BaBiO<sub>6</sub>Pd (space group #149) was studied in DFT (PBEsol), where its V/N equals 16.0 Å³/atom.
Within SevenNet-0 (machine-learned potential), TlInF6 (space group R-3) is found to have a V/N of 16.6 Å³/atom.
C<sub>16</sub>H<sub>28</sub>CuN<sub>2</sub>O<sub>2</sub> (space group #15) ((100) biaxial strain, ε = -0.75%) was studied in r2SCAN+D4, where its V/N equals 8.6 Å³/atom. Experiment gives unstrained C16H28CuN2O2 (C2/c) a volume of 9.14 Å³/atom (173 K, diffraction).
NPbTi<sub>2</sub> (space group #166) was studied in HSE06 hybrid DFT, where its V/N equals 15.1 Å³/atom.